When Lu2SiO5 (C2/c) is measured, the optical gap is 6.6 eV (8 K). When X2-Lu2SiO5 is calculated with HSE06, the theoretical minimum direct band gap is 6.21 eV.
When YHfTaO6 [P21/c] is calculated with HSE06, the theoretical minimum direct band gap is 5.99 eV.
We ran r2SCAN on Al2VO4 [Imma] and found that its theoretical minimum direct band gap is 1.49 eV.
When AgMg2AlSe4 [I-42m] is calculated with HSE06, the theoretical minimum direct band gap is 2.95 eV and the theoretical fundamental gap including spin–orbit effects is 2.88 eV.
When scheelite-type SrMoO4 [I41/a] is calculated with r2SCAN+U, the theoretical minimum direct band gap is 4.20 eV.
We ran HSE06 on Al5As3Se3 [Cm] and found that its theoretical minimum direct band gap is 2.00 eV.
When Sc2WO6 [P321] is calculated with HSE06, the theoretical minimum direct band gap is 4.75 eV, the density is 5.85 g cm⁻³ and the energy relative to the most stable decomposition products is 16 meV per atom.
When ordered Ba0.25Sr0.75Te [Pm-3m] is calculated with HSE06, the theoretical minimum direct band gap is 2.43 eV, the theoretical fundamental gap including spin–orbit effects is 2.13 eV, the density is 4.81 g cm⁻³ and the energy relative to the most stable decomposition products is 18 meV per atom.
When Ag2Te3O8 [P-1] is calculated with r2SCAN, the theoretical minimum direct band gap is 1.25 eV.
We ran HSE06 on Bi2Si4O11 [P42/m] and found that its theoretical minimum direct band gap is 5.73 eV, its density is 4.08 g cm⁻³ and its energy relative to the most stable decomposition products is 55 meV per atom.
Measurements on Ga0.5Al1.5O3 (alloy, R-3c) find a band gap of 7.88 eV (film, XPS energy-loss onset). We ran HSE06 on ordered Ga0.5Al1.5O3 [P21] and found that its theoretical minimum direct band gap is 6.36 eV and its theoretical fundamental gap including spin–orbit effects is 6.34 eV.
We ran HSE06 on Sr2Pt(OH)2S2 [C2/m] and found that its theoretical minimum direct band gap is 2.63 eV.